Compound, Symmetry, Case, Method, Remark, Result, expt.
monoclinic Ba2BiTaO6, Pm, "neutral oxygen interstitial, 30-atom cell", HSE06@PBE, doubtful, calculated largest Eg near the Fermi energy 1.734 eV, "Ba2BiTaO6 (R-3): band gap 3.2 eV (film, 40 nm, optical absorption)"
trigonal Y2InN3, P-3m1, "neutral antisite yttrium on the indium sublattice, 24-atom cell", HSE06@PBE, -, calculated largest Eg near the Fermi energy 2.143 eV; calculated energy separation between the highest filled and lowest empty states 2.143 eV, -
trigonal Na3Cl2I, P-3m1, "selenium atom occupying an iodine lattice site, 1 in 4", PBE, "doubtful: the moment doesn't fit the electron count, so bands are partly filled on this k-mesh", calculated largest Eg near the Fermi energy 2.458 eV; calculated energy separation between the highest filled and lowest empty states 0.000 eV, -
HfSSe, P-3m1, "Zr substituting for Hf (next to 6 Se), 1 in 8", HSE03, -, calculated largest Eg near the Fermi energy 0.611 eV; calculated energy separation between the highest filled and lowest empty states 0.611 eV, -
monoclinic GeSi2N4, Cc, -, PBE, -, calculated largest Eg near the Fermi energy 3.471 eV; calculated energy separation between the highest filled and lowest empty states 3.471 eV, -
matlockite-type BiOBr, -, "neutral bismuth-site vacancy, 24-atom cell", rVV10, -, calculated largest Eg near the Fermi energy 2.237 eV; calculated energy separation between the highest filled and lowest empty states 0.000 eV, undoped BiOBr (P4/nmm): optical gap 2.84 eV (Tauc plot)
B3 ZnO, -, "chlorine atom occupying an oxygen lattice site, 12.5% Cl", PBE+D3(BJ), -, calculated largest Eg near the Fermi energy 0.729 eV; calculated energy separation between the highest filled and lowest empty states 0.000 eV, "undoped ZnO (zinc blende, F-43m): band gap 3.27 eV"
tetragonal GaTiTaO6, P42nm, -, PBE, -, calculated largest Eg near the Fermi energy 1.786 eV; calculated energy separation between the highest filled and lowest empty states 1.786 eV, -
monoclinic GeS2, C2/m, "bismuth atom occupying a germanium lattice site, 1 in 12", rVV10, doubtful: the cell isn't fully relaxed, calculated largest Eg near the Fermi energy 1.066 eV; calculated energy separation between the highest filled and lowest empty states 0.161 eV, "undoped GeS2 (amorphous): optical gap 3.07 eV (298 K, Tauc gap)"
trigonal ordered Ga0.5Al0.5As, P3m1, -, LDA, -, calculated largest Eg near the Fermi energy 0.715 eV; calculated energy separation between the highest filled and lowest empty states 0.715 eV, -
SrSe, Fm-3m, -, PBE0, -, calculated largest Eg near the Fermi energy 3.700 eV; calculated energy separation between the highest filled and lowest empty states 3.700 eV, "band gap 3.81 eV (NaCl structure, 2 K, indirect, X-Gamma)"
monoclinic Ga3AlB2P6, Cm, -, PBE, -, calculated largest Eg near the Fermi energy 0.893 eV; calculated energy separation between the highest filled and lowest empty states 0.893 eV, -